formula; space group; system; theory; remark; net magnetization [μ_B/atom]; observed
Mn3IrAl3Sn; P-6m2; -2.4% biaxial strain in the (0001) plane; DFT-LDA; -; 0.62; -
MnAs2FeO6; #160; -; PW91; -; 0.10; -
CoZnV4O8; I-4; -; PBE+U; -; 0.36; -
RhCo3; #187; -; r2SCAN meta-GGA; -; 0.00; -
ThFe2; #227; at 9 GPa; DFT-LDA; -; 0.86; -
La2NiSnO6; P21/c; spins alternating (001) planes; PBE0; -; 0.00; -
MnTe; P63/mmc; -; DFT (PBE); doubtful: it relaxed to a cell whose proportions differ from the given one's by over 8%; 2.04; -
MnFe2Co; #47; -; SCAN; -; 2.29; -
Au2CdMnCl6; #146; -; TPSS; -; 0.50; -
VPtSSe3; #156; -; PBE+D3(BJ); -; 0.21; -
SrBaRhO4; #107; +2.4% biaxial strain in the (001) plane, other dimensions held; DFT (PBEsol); doubtful; 0.12; -
ordered CoSi0.5Ge0.5; #123; -2% uniaxial strain along [110]; r2SCAN meta-GGA; -; 0.46; -
Mn3Fe3Sn2N2; P-4m2; +0.8% biaxial strain in the (100) plane; DFT (PBE); -; 1.14; -
Co4NiIrCu2; P2/m; -; DFT (PBE); -; 0.94; -
CrWN2; #187; -0.5% biaxial strain in the (0001) plane; DFT (PBE); -; 0.11; -
Mn2AsBr; #156; -; r2SCAN+rVV10; -; 0.00; -
B2 NiMn; #221; -; DFT (PBEsol); -; 2.15; -
PtCuNi; F-43m; -; DFT (PBE); -; 0.31; -
FeCoPdNi; #47; -; DFT (PBE); -; 1.38; Fe0.25Co0.25Ni0.25Pd0.25 (alloy, Fm-3m): saturation moment per atom = 1.478 μB (magnetization isotherm at 50 K)
HfMoZr2S8; #12; -; DFT (PBE); -; 0.13; -
infinite-layer CaCoO2; #123; -; DFT (PBE); -; 0.50; -
Y3Co7B2; P63/mmc; -; DFT (PBE); -; 0.28; -
Co3Pt2Ni3; #115; +0.8% biaxial strain in the (001) plane; DFT-LDA; -; 0.91; -
CuCo2Ge2; #51; +0.8% biaxial strain in the (100) plane; DFT (PBE); -; 0.11; -
Li2NiW2O8; P-1; -1% biaxial strain in the (010) plane; DFT (PBEsol); -; 0.15; -
VPF; #65; on the lattice of NbPF; PW91; -; 0.50; -
Zn2TiMnO6; P4/mmm; -; AM05; not the ground state; 0.30; -
ordered Cs0.5Rb0.5Fe2As2; #65; -2.4% biaxial strain in the (100) plane; DFT (PBEsol); -; 0.31; -
iron palladium; #221; -; rev-vdW-DF2; not the ground state; 1.69; Fe0.5Pd0.5 (alloy, Fm-3m): saturation moment per atom = 1.586 μB
Co3Ni; #10; -; r2SCAN meta-GGA; -; 1.47; -
LiVF3; R-3; -1.5% biaxial strain in the (0001) plane; DFT (PBEsol); -; 0.00; -
MnFeCoNi; #65; at 1.5 GPa; r2SCAN meta-GGA; -; 1.68; MnFeCoNi (fcc, Fm-3m) at ambient pressure: saturation moment per atom = 0.19 μB (as-cast, not at 0 K)